DFT results

HSE06+D3 predicts that BiSeI (bismuth selenoiodide) (P63mc) has a computed smallest direct gap of 2.263 eV. As measured, BiSeI (Pnma) has a smallest direct gap of 1.39 eV (film, room-temperature photoluminescence peak). r2SCAN meta-GGA gives ScInN2 (P3m1) (at 12 GPa) a lowest optical phonon at the zone centre (negative if imaginary) of 176.3 cm⁻¹, a mean lattice thermal conductivity at 300 K of 47.87 W/(m K), a lattice thermal conductivity across the c axis at 300 K of 41.03 W/(m K), a lattice thermal conductivity along the c axis at 300 K of 61.53 W/(m K) and a mean lattice thermal conductivity at 300 K with a single isotope of each element of 47.98 W/(m K). r2SCAN meta-GGA gives HfNi2Si2 (I4/mmm) a lowest optical phonon at the zone centre (negative if imaginary) of 139.1 cm⁻¹. HSE06 hybrid DFT predicts that Ga2SbSe4 (I4/m) has a density of states within about 0.4 eV of the Fermi level of 0.370 states/eV per atom. SevenNet-0 (machine-learned potential) predicts that Sr2H2O2ClBr (P3m1) has a lowest optical phonon at the zone centre (negative if imaginary) of 37.06 cm⁻¹. vdW-DF3-opt2 predicts that TaAl2 (P4/mmm) has a volume of 21.0 Å³ per atom. PET-OMat-S (machine-learned potential) predicts that Rh2CuAl2 (P3m1) has an elastic constant C44 of 31.50 GPa, a Poisson's ratio (Hill average) of 0.347, a longitudinal speed of sound in a polycrystal of 5.453 km/s, a transverse speed of sound in a polycrystal of 2.639 km/s and an elastic Debye temperature of 356.3 K. HSE06 hybrid DFT gives Au3AsTe4 (I-42m) (+0.75% biaxial strain in the (001) plane) a computed band gap of 0.00 eV. r2SCAN meta-GGA predicts that BaPdO3 (C2/m) (remark: doubtful) has an electron effective mass of 1.16 electron masses. HISS predicts that PdAuNiSn2 (P3m1) has a volume of 18.0 Å³ per atom. HSE06 hybrid DFT gives MgLa2FeSe6 (R-3) a density of states within about 0.2 eV of the Fermi level of 0.183 states/eV per atom, a spin polarisation near the Fermi level of -17.37 % and a largest spin moment on one atom of 1.426 μB. DFT-LDA predicts that VPd2Au (P4/mmm) (+1.5% uniaxial strain along [100]) has a density of states within about 0.2 eV of the Fermi level of 0.879 states/eV per atom and a mean Fermi velocity of 4.101 10⁵ m/s.